Simulation summary

Q: What does DFT (PBE) give for a $\mathrm{Sn_{In}}$ center (next to 4 As) in In$_{2}$AlAs$_{2}$Sb in Imm2 (1 in 10) (remark: doubtful: it includes the strain energy of another functional's geometry)?
A: The substitution energy is 0.53 eV.

Task: estimate the r2SCAN+rVV10 result for MnBi2Se2Te2 in R-3m.
Answer: net moment 0.71 μB/atom

Task: estimate the DFT (PBE) result for a neutral In-on-B antisite (site 2 of 2) in InGaB2N4 in I-4 (32-atom cell).
Answer: theoretical widest gap near the Fermi level 2.214 eV and theoretical gap between filled and empty levels 2.214 eV

Q: What does WC give for a (1 0 0)-oriented surface of ordered In$_{0.4}$Ga$_{0.6}$Sb in Imm2 (4.4 Å film) (remark: doubtful: it includes the strain energy of another functional's geometry)?
A: The surface energy is 0.44 J/m2.

Measurements on bulk SiC (cubic, F-43m) find a smallest direct gap of 6.0 eV (300 K).
Q: What does BLYP+D3 give for a (11-20)-oriented surface of wurtzite silicon carbide (6.2 Å film, hydrogen-capped)?
A: The theoretical smallest direct gap is 3.712 eV.

Task: estimate the DFT (PBEsol) result for a (1 0 0)-oriented surface of ordered CdS$_{0.6}$Se$_{0.4}$ in I-4m2 (6.3 Å film).
Answer: surface energy 0.42 J/m2

Q: What does DFT (PBE) give for a neutral $\mathrm{Nb_{Ta}}$ center in ordered Ta$_{0.5}$Nb$_{0.5}$Co$_{2}$ in F-43m (24-atom cell) (remark: doubtful)?
A: The net spin moment of the cell is 3.637 μB.

Q: What does DFT-LDA give for PtNiSi$_{2}$ in P4mm (remark: doubtful: it includes the strain energy of another functional's geometry)?
A: The energy of formation is -0.56 eV/atom.

Task: estimate the DFT (PBE) result for a (1 1 0)-oriented surface of ordered Ge$_{0.5}$Si$_{0.5}$O$_{2}$ in C222$_{1}$ (10.2 Å film).
Answer: mean distance to the nearest neighbour 1.668 Å, distance between the film's outermost nuclei 6.893 Å and shortest distance between two atoms 1.631 Å

Q: What does rSCAN give for Ta$_{3}$WMo$_{2}$ in Amm2?
A: The density of states within about 0.4 eV of the Fermi level is 0.675 states/eV per atom.

Task: estimate the LAK result for Ge$_{2}$Si$_{9}$C in P3m1 (remark: doubtful: the average over energy may be far from the value at the Fermi level itself, and can even change the other way).
Answer: density of states within about 0.4 eV of the Fermi level 0.040 states/eV per atom

Q: What does r2SCAN+rVV10 give for a sheet of rhombohedral CrCl3 in R-3 (2 layers)?
A: The net moment is 0.75 μB/atom.

In the lab, bulk Sb2SeTe2 (alloy, R-3m) shows a band gap of 0.24 eV (300 K, infrared transmission).
Q: What does PBE+D3 give for a freestanding sheet of Sb$_{2}$SeTe$_{2}$ in R3m (3 layers)?
A: The theoretical smallest direct gap is 0.170 eV.

Q: What does DFT (PBE) give for a (001) film of KF (about 14 Å thick, with Rb for the outermost K)?
A: The mean distance to the nearest neighbour is 2.708 Å, the height between the outermost atoms is 11.13 Å and the distance from a replaced site to the nearest atom of the rest of the film is 2.709 Å.

Task: estimate the DFT (PBEsol) result for ordered Ge$_{2}$Sn$_{0.5}$Si$_{0.5}$N$_{4}$ in Pm.
Answer: mean electronic relative permittivity 5.255

Task: estimate the DFT (PBEsol) result for KBi$_{2}$ in I4$_{1}$/amd (under +3.6% of biaxial strain in the (001) plane) (remark: doubtful: the k-mesh, or the interpolation on it, may be too coarse).
Answer: lattice constant c 9.001 Å